Computed values

Be2Zn4Se2Te3S [Cm] by HSE06 => density 5.079 g/cm³, mean distance to the nearest neighbour 2.361 Å, lattice constant a 20.93 Å, lattice constant b 4.038 Å, lattice constant c 6.992 Å, β of the conventional cell 109.5 °
orthorhombic Cs$_2$SiP$_2$ [Ibam] by r2SCAN => density 3.534 g/cm³, mean distance to the nearest neighbour 2.772 Å, lattice constant a 7.550 Å, lattice constant b 14.30 Å, lattice constant c 6.194 Å, mean distance from the Cs site to its 10 nearest neighbours 3.744 Å; vs experimental value: a = 14.127, b = 7.462, c = 6.196 Å (published cell from J. Less-Common Met. 175, on the paper's own axes)
rocksalt SrO, +0.5% strain applied along the [110] axis by r2SCAN => density 4.969 g/cm³, mean distance to the nearest neighbour 2.582 Å, shortest distance from Sr to its first shell of neighbours 2.582 Å, longest distance from Sr to its first shell of neighbours 2.589 Å, mean transverse strain -0.123 %; vs experimental value: unstrained SrO (rock salt, Fm-3m): density = 4.99 g/cm³ (300 K, X-ray density)
monoclinic ScInGa$_2$N$_4$ [Cm] by r2SCAN => density 6.769 g/cm³, mean distance to the nearest neighbour 2.123 Å, lattice constant a 10.33 Å, lattice constant b 3.129 Å, lattice constant c 5.472 Å, β of the conventional cell 99.78 °
orthorhombic CrC [Cmcm] by PBEsol => density 6.751 g/cm³, mean distance to the nearest neighbour 1.976 Å, lattice constant a 2.608 Å, lattice constant b 7.060 Å, lattice constant c 3.421 Å, mean distance from the C site to its 2 nearest neighbours 2.002 Å
orthorhombic Ca$_2$CdNi$_2$ [Immm] by r2SCAN => density 5.018 g/cm³, mean distance to the nearest neighbour 2.667 Å, lattice constant a 4.237 Å, lattice constant b 5.583 Å, lattice constant c 8.672 Å, mean distance from the Cd site to its 4 nearest neighbours 2.668 Å
trigonal InGe$_2$Te$_3$ [P-3m1] by PBEsol => density 6.651 g/cm³, mean distance to the nearest neighbour 2.970 Å, lattice constant a 4.223 Å, lattice constant c 10.39 Å, mean distance from the Ge site to its 6 nearest neighbours 2.954 Å
tetragonal FeNi$_3$ [I4/mmm] by r2SCAN => density 8.882 g/cm³, mean distance to the nearest neighbour 2.483 Å, lattice constant a 3.515 Å, lattice constant c 7.017 Å, mean distance from the Ni site to its 12 nearest neighbours 2.484 Å